Computed values

BaSc2Ag3 (No. 123) was studied in PBEsol, where its atomic volume equals 22.7 Å^3/atom. Within r2SCAN, K2CdTiO4 (No. 82) is found to have a static ε_r of 11.2. CaCdAl8O14 (No. 5) (-0.75% uniaxial strain along [010]) was studied in PBEsol, where its atomic volume equals 12.3 Å^3/atom. Within SevenNet-0 (machine-learned potential), C5Ge3Si2 (No. 160) is found to have an atomic volume of 11.7 Å^3/atom. TiSn3O8 (Immm) was studied in HSE12s, where its calculated energy gap equals 4.36 eV. CoNi3Te8 (No. 148) was studied in PBEsol, where its formation energy from the elements equals -0.24 eV atom⁻¹. Within PET-OMat-S (machine-learned potential), MoPt3 (No. 59) (-0.8% biaxial strain in the (100) plane) is found to have a strain energy per atom of 2.838 meV per atom and a direction-averaged in-plane stress σ_ip (positive for tension) of -3.889 GPa. SrY2Al9 (No. 166) was studied in PBEsol, where its lowest ω_opt(Γ) (< 0 if imaginary) equals 100.9 cm-1, its phonon-limited in-plane resistivity ρ_ab at 300 K equals 27.71 uOhm cm, its e-ph resistivity at 300 K (I ∥ c) equals 34.76 uOhm cm, its EPC constant λ equals 0.316 and its electronic MFP λ_e (T = 300 K) equals 7.698 nm. Measurements on SrO2 (I4/mmm) find a formation enthalpy of -153.6 kcal/mol (298 K). SrO2 (No. 63) was studied in BEEF-vdW, where its formation energy from the elements equals -1.99 eV atom⁻¹. CaYAuTe3 (No. 63) was studied in PBEsol, where its electron effective mass equals 0.42 m_0. In3AlNSb3 (No. 38) was studied in PBEsol, where its electronic DOS in a window of about ±0.2 eV centered on the Fermi energy equals 0.260 states/eV per atom, its polycrystalline shear modulus in the Voigt-Reuss-Hill approximation equals 16.28 GPa, its E_VRH equals 44.27 GPa, its ν (Hill average) equals 0.360, its calculated Vickers hardness (empirical relation) equals 2.458 GPa and its longitudinal sound speed in the polycrystalline material equals 3.628 km s⁻¹. RbCdGaBr6 (P312) was studied in r2SCAN, where its electron effective mass equals 0.68 m_0. hexagonal InGaO3 (No. 194) (+0.75% shear strain between [0001] and [11-20]) was studied in r²SCAN+D4 (remark: without LO-TO splitting), where its highest optical phonon frequency at Γ equals 681 cm-1. RbTaOI4 (C2) was studied in HSE06+D3(BJ), where its atomic volume equals 31.8 Å^3/atom. When unstrained CuO (C2/c) is measured, the volume is 10.13 Å³/atom (diffraction). Within r2SCAN, zinc-blende CuO (-2.4% uniaxial strain along [110]) is found to have an atomic volume of 11.1 Å^3/atom. In6As2PSb3 (C2/m) was studied in PET-MAD-S 1.6 (machine-learned potential), where its polycrystalline shear modulus in the Voigt-Reuss-Hill approximation equals 25.40 GPa, its E_VRH equals 66.46 GPa, its Γ-point frequency of the computational cell's topmost phonon branch equals 198.4 cm-1, its energy of mixing ΔE_mix (reference states: In2AsSb and In2PSb, both in space group R-3m) equals 1.114 meV per atom, its ν (Hill average) equals 0.308 and its longitudinal sound speed in the polycrystalline material equals 3.671 km s⁻¹. Within SG4, BeHgZn3S5 (No. 160) is found to have a formation energy from the elements of -0.61 eV atom⁻¹. Within r2SCAN, LiScSn2O6 (No. 146) (-2.4% uniaxial strain along [0001]) is found to have a lowest ω_opt(Γ) (< 0 if imaginary) of 182.4 cm-1. Within r2SCAN, BaLaCuS4 (I4mm) is found to have a formation energy from the elements of -1.64 eV atom⁻¹. V2CuS4 (No. 44) (at 10 GPa) was studied in r2SCAN (remark: without LO-TO splitting), where its highest optical phonon frequency at Γ equals 483 cm-1. TaZnAl (No. 129) was studied in r2SCAN, where its atomic volume equals 16.4 Å^3/atom. BaMgTe2 (No. 63) was studied in DD-RSH-CAM, where its calculated direct band gap equals 2.755 eV. As measured, unstrained CuAlO2 (R-3m) has a static permittivity of 5.5 (single crystal, along c, polarized infrared reflectance). delafossite CuAlO2 (No. 166) (+1.6% uniaxial strain along [11-20]) was studied in PBEsol, where its static ε_r equals 9.7. Within HSE06, CaIrN (No. 131) (remark: doubtful: it relaxed to a cell whose proportions differ from the given one's by over 8%) is found to have an electronic DOS in a window of about ±0.2 eV centered on the Fermi energy of 0.229 states/eV per atom, a polycrystalline shear modulus in the Voigt-Reuss-Hill approximation of 63.24 GPa, an E_VRH of 162.7 GPa, a stiffness matrix element C11 of 477.7 GPa, a stiffness matrix element C12 of 56.97 GPa and a stiffness matrix element C13 of 51.31 GPa.